Simulation summary

Calculations on a neutral In interstitial in InGa2AlS6 (space group C2/c) (40-atom cell) with SG4 yield a calculated largest eigenvalue gap in the neighborhood of the Fermi level of 0.663 eV and a calculated E_LUMO − E_HOMO of 0.000 eV.
Calculations on Sr2AlGeP (space group P21/m) with DFT (r2SCAN) yield a calculated largest eigenvalue gap in the neighborhood of the Fermi level of 0.438 eV and a calculated E_LUMO − E_HOMO of 0.438 eV.
Calculations on Ba3SSe2 (space group C2/c) with PBE0 yield a calculated largest eigenvalue gap in the neighborhood of the Fermi level of 3.644 eV and a calculated E_LUMO − E_HOMO of 3.644 eV.
Calculations on a neutral Va_{Ga} center (site 3 of 3) in Ga3Al2N4P (space group Cm) (calculated in a cell of 30 atoms) with DFT (LDA) (remark: doubtful: the moment doesn't fit the electron count, so bands are partly filled on this k-mesh) yield a calculated largest eigenvalue gap in the neighborhood of the Fermi level of 0.788 eV and a calculated E_LUMO − E_HOMO of 0.000 eV.
Calculations on the indium gallium aluminum phosphide InGaAlP3 (space group P2_1) with GLLB-SC yield a calculated largest eigenvalue gap in the neighborhood of the Fermi level of 2.412 eV and a calculated E_LUMO − E_HOMO of 2.412 eV.
Calculations on a Li_{Pb} center (site 4 of 7) in Pb7S3SeTe3 (space group Cm) (1 of 21 replaced) with hybrid DFT (HSE06) yield a calculated largest eigenvalue gap in the neighborhood of the Fermi level of 0.802 eV and a calculated E_LUMO − E_HOMO of 0.000 eV.
With DD-r2SCANH, we obtain for a Co_{P} center in wurtzite-derived Mg2PN3 (25% Co doping) (remark: doubtful) a calculated largest eigenvalue gap in the neighborhood of the Fermi level of 3.191 eV. As measured, undoped Mg2PN3 (Cmc21) has an optical gap of 5.0 eV (at an unstated temperature, by diffuse reflectance spectroscopy).
Calculations on a Bi_{S} center (5-fold site) in barium trisulfide (BaS3) (space group Aea2) (1 of 24 replaced) with hybrid DFT (HSE06) yield a calculated largest eigenvalue gap in the neighborhood of the Fermi level of 0.942 eV, a calculated E_LUMO − E_HOMO of 0.942 eV, a total spin moment per cell of 1 μB and a max. atomic spin moment ms of 0.224 μB. When BaS3 (P-421m) is measured, the band gap is 2.51 eV (nanostructure, diffuse reflectance).
Calculations on a neutral Va_{H} center in perovskite cesium calcium hydride (calculated in a cell of 40 atoms) with r2SCAN+D4 yield a calculated largest eigenvalue gap in the neighborhood of the Fermi level of 2.620 eV and a calculated E_LUMO − E_HOMO of 0.791 eV.
With r2SCANh, we obtain for an In_{Ga} center (site 1 of 5) in ordered Ga0.625Al0.375P0.375As0.625 (space group P3m1) (1 of 15 replaced) a calculated largest eigenvalue gap in the neighborhood of the Fermi level of 1.837 eV and a calculated E_LUMO − E_HOMO of 1.837 eV.
Calculations on YAlCO (space group R-3m) with r2SCAN+D3(BJ)-ATM yield a calculated largest eigenvalue gap in the neighborhood of the Fermi level of 0.821 eV and a calculated E_LUMO − E_HOMO of 0.821 eV.
Calculations on Sc7CoBr12 (space group R-3) with DFT-PBEsol yield a calculated largest eigenvalue gap in the neighborhood of the Fermi level of 1.369 eV and a calculated E_LUMO − E_HOMO of 0.126 eV.